Within r2SCAN+U, Cu3Co2GaO6 [P63/mcm, No. 193] is found to have a formation energy of -1.24 eV/atom. CoMn4O5 [Ima2, No. 46] (temperature: 300) was studied in Boltzmann equation in PET-OMat, on a structure that the potential relaxed and DFT didn't, where its ratio of coherences' conductivity κC to total lattice thermal conductivity at 300 K (Boltzmann equation, machine-learned force field) equals 6.86 %, its fraction of the scattering of heat-carrying phonons arising from four-phonon (4ph) processes at 300 K in a Boltzmann transport calculation with a machine learning interatomic potential (MLIP) equals 8.2 %, its cutoff MFP giving half of the total lattice thermal conductivity at 300 K by the BTE with a machine-learned force field equals 24.4 nm, its MLIP lattice thermal conductivity in the a direction at 300 K from the phonon BTE equals 4.55 W m-1 K-1, its MLIP-based phonon thermal conductivity in the b direction at 300 K from Boltzmann transport theory equals 5.88 W m-1 K-1 and its phonon thermal conductivity along the c axis at 300 K from the BTE with an ML potential equals 8.31 W m-1 K-1. Rb3Sc(BO3)2 [Fd-3m, No. 227] was studied in DFT (r2SCAN), where its formation energy equals -2.58 eV/atom. SrLaBiTe [P4/mmm] was studied in r2SCANh, where its cell volume per atom equals 37.1 Å^3/atom. Li3BC2 [C2/m, No. 12] was studied in DFT (r2SCAN), where its minimum plasma frequency over polarization directions equals 0.72 eV, its ratio of the second-largest to the largest principal plasma energy equals 1, its solar absorptance αs (flat surface) equals 31 %, its daylight transmittance at a film thickness of 10 nm equals 84 %, its LSPR quality factor −ε′/ε″ (λ = 633 nm) equals 4.65 and its reflectance at 633 nm equals 85 %. Mg2SeS [P-4m2] (temperature: 300) was studied in hybrid DFT (HSE06), where its c-axis lattice thermal conductivity at 300 K from the Boltzmann transport equation with HSE06 equals 17.38 W m-1 K-1. CuMoO4-III [P-1] was studied in r2SCAN+U, where its theoretical smallest direct gap equals 2.03 eV. Li5MgHf18N24 [Cm] was studied in DFT (r2SCAN), where its width of the transparency window above the lowest plasmon equals 0.79 eV, its width of the energy window where the principal components of Re ε differ in sign equals 0.00 eV, its chroma equals 28, its color coordinate L* equals 43, its a* value equals 25 and its b* component in CIE L*a*b* color space equals -13. Within DFT (PBEsol), the (113) facet of ordered Hf0.5Ti0.5Pt2Zn [P4/mmm, No. 123] is found to have a surface energy γ of 1.93 J/m^2. MnZrSe2 [P-6m2, No. 187] was studied in revTPSS, where its cell volume per atom equals 19.4 Å^3/atom. Within DFT (r2SCAN), TaNb5InSb [P4mm, No. 99] is found to have a K0 of 162 GPa. CrSiS3 [C2/m, No. 12] (temperature: 300) was studied in Boltzmann equation in r2SCAN+rVV10 (remark: without scattering by spins), where its average κ_lat (r2SCAN+vdW, 300 K) equals 32.9 W m-1 K-1, its minimum over directions of the lattice thermal conductivity κl at 300 K from r2SCAN Boltzmann transport equals 2.84 W m-1 K-1 and its κL,max/κL,min at 300 K (r2SCAN, BTE) equals 17.37. Within DFT (r2SCAN), LiGeAsO5 [P-1] is found to have a ρ of 4.66 g/cm3, a ΔE vs. competing phases of 82 meV per atom and a cohesive energy of 4.49 eV/atom. Within r2SCAN+rVV10, ordered Mg0.25Hg0.75S [I-42m, No. 121] is found to have a formation energy of -0.55 eV/atom. Within DFT (PBEsol), the (112) facet of NdNi2Si2 [I4/mmm, No. 139] (without spin polarization) is found to have a work function of 4.12 eV. Within DFT (r2SCAN), the (001) facet of MgB2C2 [Cmce, No. 64] (remark: may be polar) is found to have a surface energy γ of 1.62 J/m^2. Within DFT (r2SCAN), Cu5HgSn2Te4Se4 [P2, No. 3] is found to have a net spin moment of 0.00 μB per atom. Na4NbO4 [I-42m, No. 121] was studied in DFT (r2SCAN), where its width of the transparency window above the lowest plasmon equals 0.00 eV, its width of the energy window where the principal components of Re ε differ in sign equals 0.00 eV, its chroma equals 52, its color coordinate L* equals 43, its a* value equals 15 and its b* component in CIE L*a*b* color space equals 50. Within DFT (r2SCAN), RuPo2 [Pa-3, No. 205] is found to have a K0 of 100 GPa. Within r2SCAN with independent particles and HSE06's gap, ZnMoO4 [P2/c] is found to have an Abbe number of 19.1, a polarization anisotropy of the absorption onset of 0.25 eV, an IPA optical dielectric constant of 5.39, a maximum theoretical power conversion efficiency (PCE) of a solar absorber layer 500 nm thick of 0.2 % and a linear absorption coefficient at a wavelength of 589 nm of 0.00 per μm. Within r2SCAN+U, PbCoSiO4 [Cc] is found to have a net spin moment of 0.00 μB per atom. Within r2SCAN+rVV10, Rb2AgVSe4 [Ibam, No. 72] is found to have a cell volume per atom of 29.1 Å^3/atom. In the lab, Rb2AgVSe4 (Fddd) shows a volume of 30.71 Å³/atom (diffraction). Within r2SCAN+rVV10, KBaBi2O6 [Fm-3m, No. 225] is found to have a variation of reflectance R with polarisation at 555 nm of 0 points. Within DFT (r2SCAN), Ti3Sn2O10 [Pbcn, No. 60] is found to have a ρ of 5.30 g/cm3 and a cohesive energy of 5.99 eV/atom. Within DFT (r2SCAN), Cu2InBSe4 [I-4] is found to have a max. principal κL (300 K, BTE, r2SCAN) of 3.34 W m-1 K-1. Ni5HfO4(BO3)2 [Pnma, No. 62] was studied in r2SCAN+U, where its formation energy equals -2.08 eV/atom. Zn3V2O8 (zinc orthovanadate) [R-3m, No. 166] was studied in hybrid DFT (HSE06), where its net spin moment equals 0.00 μB per atom. Within r2SCANh, Mg2Ti3O8 [C2/m, No. 12] is found to have a theoretical smallest direct gap of 4.12 eV, a ρ of 3.75 g/cm3 and a ΔE vs. competing phases of 61 meV per atom. Within PBE0, Sr2Br3F13 [P-1, No. 2] is found to have a theoretical band-gap energy of 6.17 eV. Within phonons at Γ and the response to a field (r2SCAN+rVV10), 2H-tungsten telluride [P63/mmc, No. 194] (temperature: 900, carriers: electrons, doping: 19) is found to have a static dielectric constant εs (AMSET input) of 15.1 and an effective polar-mode energy Epo of 27 meV. NaLaMn2As2O [P4/nmm, No. 129] was studied in DFT (r2SCAN), where its K0 equals 57 GPa. Within DFT (PBEsol), YCoNiSi2 [I-4m2, No. 119] is found to have a theoretical band-gap energy of 0.00 eV.